Computed values

1. double perovskite barium magnesium tungstate: DFT (PBEsol) lattice parameter a 8.072 angstrom, density 7.311 g/cm³, nearest-neighbor distance averaged over all atoms 2.135 angstrom [observed: a = 8.134 Å (295 K, X-ray diffraction)]
2. B4PAsSb2 [Amm2], -1.5% biaxial strain in the (010) plane: r2SCAN meta-GGA lattice parameter a 3.446 angstrom, unit cell dimension b 7.030 angstrom, lattice parameter c 9.830 angstrom, density 5.476 g/cm³, nearest-neighbor distance averaged over all atoms 2.072 angstrom, distance from antimony to the closest atom in its first coordination shell 2.196 angstrom
3. CaAlAsO [P6_3mc]: r2SCAN meta-GGA lattice parameter a 3.897 angstrom, lattice parameter c 11.28 angstrom, density 3.537 g/cm³, nearest-neighbor distance averaged over all atoms 2.076 angstrom
4. Ga2Al2PAs3 [Fmm2]: r2SCAN meta-GGA lattice parameter a 7.951 angstrom, unit cell dimension b 7.952 angstrom, lattice parameter c 11.23 angstrom, density 4.202 g/cm³, nearest-neighbor distance averaged over all atoms 2.407 angstrom, average bond length from As to its 4 closest atoms 2.451 angstrom
5. Nb2TiSnS8 [P-1], +1.5% [001] uniaxial strain: r²SCAN+D3(BJ) lattice parameter a 6.730 angstrom, unit cell dimension b 6.732 angstrom, lattice parameter c 7.133 angstrom, density 4.027 g/cm³, nearest-neighbor distance averaged over all atoms 2.467 angstrom, distance from sulfur to the closest atom in its first coordination shell 2.443 angstrom
6. LiCd2AlSe4 [I-4], 8 GPa: r2SCAN meta-GGA lattice parameter a 5.662 angstrom, lattice parameter c 11.25 angstrom, density 5.293 g/cm³, nearest-neighbor distance averaged over all atoms 2.391 angstrom, distance from selenium to the closest atom in its first coordination shell 2.330 angstrom, longest Se bond length in the first coordination shell 2.573 angstrom
7. H4SnP2F2 [C2/m], (001) in-plane biaxial strain of -2%: r²SCAN+D3(BJ) lattice parameter a 12.03 angstrom, unit cell dimension b 3.919 angstrom, lattice parameter c 5.537 angstrom, density 2.930 g/cm³, nearest-neighbor distance averaged over all atoms 1.599 angstrom, distance from hydrogen to the closest atom in its first coordination shell 1.405 angstrom
8. Ba4BiSb3O10 [P1]: DFT (PBEsol) (remark: doubtful) lattice parameter a 6.002 angstrom
9. 3R-niobium(IV) sulfide [R3m]: r²SCAN+D3(BJ) lattice parameter a 3.332 angstrom, lattice parameter c 18.19 angstrom, density 4.473 g/cm³, nearest-neighbor distance averaged over all atoms 2.472 angstrom, distance from niobium to the closest atom in its first coordination shell 2.470 angstrom, longest Nb bond length in the first coordination shell 2.474 angstrom [observed: a = 3.33, c = 17.81 Å (3R), density = 4.4 g/cm³ (rhombohedral, 298 K)]
10. MgScCu4 [F-43m], -1% [111] uniaxial strain: r2SCAN meta-GGA lattice parameter a 6.990 angstrom, density 6.292 g/cm³, nearest-neighbor distance averaged over all atoms 2.594 angstrom, distance from copper to the closest atom in its first coordination shell 2.452 angstrom, longest Cu bond length in the first coordination shell 2.492 angstrom, average transverse strain 0.237 %
11. Cs2KNaOI2 [Immm], -2.4% biaxial strain in the (001) plane: r2SCAN meta-GGA lattice parameter a 4.727 angstrom, unit cell dimension b 5.656 angstrom, lattice parameter c 19.16 angstrom, density 3.874 g/cm³, nearest-neighbor distance averaged over all atoms 2.899 angstrom, distance from oxygen to the closest atom in its first coordination shell 2.364 angstrom
12. perovskite LaNiO3 [R-3c]: r2SCAN meta-GGA lattice parameter a 5.461 angstrom, lattice parameter c 13.08 angstrom, density 7.241 g/cm³, nearest-neighbor distance averaged over all atoms 2.039 angstrom, average bond length from Ni to its 6 closest atoms 1.939 angstrom [observed: a = 3.859 Å (perovskite, pseudocubic lattice parameter), density = 7.212 g/cm³ (perovskite, from unit-cell volume)]
13. CaCl2-type platinic oxide, -3% [001] uniaxial strain: HSE06 hybrid DFT lattice parameter a 4.582 angstrom, unit cell dimension b 4.532 angstrom, lattice parameter c 3.029 angstrom, density 11.99 g/cm³, nearest-neighbor distance averaged over all atoms 1.984 angstrom, distance from oxygen to the closest atom in its first coordination shell 1.984 angstrom [observed: PtO2 (Pnnm): a = 4.484, b = 4.539, c = 3.136 Å (experimental value quoted from Range et al. 1987, on the paper's own axes); unstrained PtO2 (phase not stated): density = 10200 kg/m³ (298 K)]
14. Hf2TiTe6 [P-3m1], (0001) in-plane biaxial strain of -2%: r²SCAN+D3(BJ) lattice parameter a 3.831 angstrom, lattice parameter c 20.29 angstrom, density 7.540 g/cm³, nearest-neighbor distance averaged over all atoms 2.827 angstrom, distance from tellurium to the closest atom in its first coordination shell 2.773 angstrom, longest Te bond length in the first coordination shell 2.856 angstrom
15. Zr3Ru [Immm]: r2SCAN meta-GGA lattice parameter a 3.336 angstrom, unit cell dimension b 4.905 angstrom, lattice parameter c 9.828 angstrom, density 7.739 g/cm³, nearest-neighbor distance averaged over all atoms 2.798 angstrom
16. SnGe2Si5 [Pmm2], (100) in-plane biaxial strain of -2.4%: r2SCAN meta-GGA lattice parameter a 4.031 angstrom, unit cell dimension b 3.887 angstrom, lattice parameter c 11.03 angstrom, density 3.887 g/cm³, nearest-neighbor distance averaged over all atoms 2.387 angstrom, distance from germanium to the closest atom in its first coordination shell 2.374 angstrom
17. Sc4InN5 [I4/m]: HSE06 hybrid DFT lattice parameter a 7.151 angstrom, lattice parameter c 4.515 angstrom, density 5.246 g/cm³, nearest-neighbor distance averaged over all atoms 2.204 angstrom
18. Pb2AlNbO6 [P4/mmm]: r2SCAN meta-GGA lattice parameter a 3.954 angstrom, lattice parameter c 7.825 angstrom, density 8.556 g/cm³, nearest-neighbor distance averaged over all atoms 2.087 angstrom
19. hcp elemental rhodium [P6_3/mmc], 8 GPa: r2SCAN meta-GGA lattice parameter a 2.679 angstrom, lattice parameter c 4.313 angstrom, density 12.75 g/cm³, nearest-neighbor distance averaged over all atoms 2.654 angstrom, distance from rhodium to the closest atom in its first coordination shell 2.654 angstrom, longest Rh bond length in the first coordination shell 2.679 angstrom [observed: Rh (fcc, Fm-3m) at ambient pressure: density = 12.4 g/cm³ (293 K)]
20. HHgCl3 [P-1], 1.5 GPa: HSE06+D3 lattice parameter a 3.898 angstrom, unit cell dimension b 7.219 angstrom, lattice parameter c 8.743 angstrom, density 4.362 g/cm³, nearest-neighbor distance averaged over all atoms 1.900 angstrom, distance from chlorine to the closest atom in its first coordination shell 1.293 angstrom
21. In2GaBAs4 [Pmm2]: HSE06 hybrid DFT lattice parameter a 3.960 angstrom, unit cell dimension b 7.949 angstrom, lattice parameter c 5.807 angstrom, density 5.540 g/cm³, nearest-neighbor distance averaged over all atoms 2.331 angstrom, average bond length from In to its 4 closest atoms 2.597 angstrom
22. LaSF [P4/nmm]: r2SCAN meta-GGA lattice parameter a 4.049 angstrom, lattice parameter c 6.965 angstrom, density 5.524 g/cm³, nearest-neighbor distance averaged over all atoms 2.700 angstrom [observed: a = 4.01 Å (PbFCl type, X-ray powder diffraction), density = 5.54 g/cm³ (tetragonal PbFCl type, X-ray density)]
23. TiTaGaC [P-3m1], (0001) in-plane biaxial strain of -3%: r2SCAN meta-GGA lattice parameter a 2.993 angstrom, lattice parameter c 13.75 angstrom, density 9.666 g/cm³, nearest-neighbor distance averaged over all atoms 2.286 angstrom, distance from tantalum to the closest atom in its first coordination shell 2.152 angstrom, longest Ta bond length in the first coordination shell 2.152 angstrom
24. MgCaO2 [R-3m], (0001) in-plane biaxial strain of -0.8%: r2SCAN meta-GGA lattice parameter a 3.161 angstrom, lattice parameter c 15.73 angstrom, density 3.527 g/cm³, nearest-neighbor distance averaged over all atoms 2.212 angstrom, distance from oxygen to the closest atom in its first coordination shell 2.174 angstrom, longest O bond length in the first coordination shell 2.325 angstrom